DFT results

PBE+D3(BJ) predicts that Ga2SeS (space group P3m1) (+2% axial strain in the [1-100] direction) has a volume per atom of 23.3 Å³ per atom.
LDA predicts that AlGaZnSe4 (space group I-4) (pressure: 0.5 GPa) has a volume per atom of 22.6 Å³ per atom.
SevenNet-l3i5 (machine-learned potential) predicts that Al4Hf8CN3 (space group P-3m1) (ε_biax = +1.5% in the (0001) plane) has a volume per atom of 16.6 Å³ per atom.
SevenNet-0 (machine-learned potential) gives MoW2Ge3Si3 (space group Cm) a volume per atom of 14.5 Å³ per atom.
CHGNet 0.3.0 (machine-learned potential) gives Ti3SeS2 (space group Cm) (+1.6% uniaxial strain along [100]) a volume per atom of 15.8 Å³ per atom.
PBEsol predicts that gamma-tungsten trioxide has a volume per atom of 13.7 Å³ per atom. When it is measured, the volume is 13.22 Å³/atom (diffraction).
MACE-MPA-0 (machine-learned potential) predicts that ScAlO3 (space group R3c) (+2% biaxial strain in the (0001) plane) has a volume per atom of 10.3 Å³ per atom. As measured, unstrained ScAlO3 (Pnma) has a volume of 9.30 Å³/atom (diffraction).
PBE predicts that V12LaB6 (space group R-3m) has a volume per atom of 12.3 Å³ per atom.
SevenNet-l3i5 (machine-learned potential) predicts that MoNbN (space group P3m1) has a volume per atom of 13.0 Å³ per atom.
PBE predicts that Zn4Cd3MgO8 (space group P3m1) (ε_biax = +1.5% in the (0001) plane) has a volume per atom of 14.2 Å³ per atom.
rev-vdW-DF2 predicts that BiTaBr (space group R3m) (pressure: 1 GPa) has a volume per atom of 24.1 Å³ per atom.
SCAN predicts that MoCaBa2O6 (space group Fm-3m) (ε_biax = +1.5% in the (001) plane) has a volume per atom of 15.1 Å³ per atom. In the lab, unstrained MoCaBa2O6 (Fm-3m) shows a volume of 14.71 Å³/atom (diffraction).
PBE+U predicts that V2Ba4O9 (space group P6_3/m) has a volume per atom of 16.7 Å³ per atom.
PBE predicts that Ga2Cd3Pt3 (space group Pmm2) has a volume per atom of 18.5 Å³ per atom.
GFN1-xTB (tight binding) predicts that Ga3P2As (space group P3m1) has a volume per atom of 23.0 Å³ per atom.
PET-MAD-S 1.6 (machine-learned potential) predicts that PbGe (space group F-43m) has a volume per atom of 32.3 Å³ per atom.
r2SCAN gives AlMn3Pt4 (space group Im-3m) (remark: not the ground state) a volume per atom of 14.9 Å³ per atom.
PET-OMAD-S (machine-learned potential) predicts that Mg6SSe5 (space group Cm) has a volume per atom of 25.5 Å³ per atom.
SevenNet-0+D3(BJ) (machine-learned potential) predicts that ZnMgCl4 (space group P2/m) has a volume per atom of 22.0 Å³ per atom.
MACE-MPA-0+D3(BJ) (machine-learned potential) gives In2GaAl3N6 (space group P31m) (+1.2% uniaxial strain along [0001]) a volume per atom of 12.3 Å³ per atom.
r2SCAN gives NbWSi2 (space group Immm) a volume per atom of 15.0 Å³ per atom.
MACE-MPA-0 (machine-learned potential) gives PdAuSn4Sb4 (space group C222) (+1.2% uniaxial strain along [010]) a volume per atom of 26.3 Å³ per atom.
PBE+D3 gives Al4TeSeS2 (space group P3m1) a volume per atom of 24.9 Å³ per atom.
PBE predicts that gold(III) oxide (space group Fdd2) (remark: doubtful) has a volume per atom of 13.9 Å³ per atom. In experiments on it, the volume is 12.95 Å³/atom (diffraction).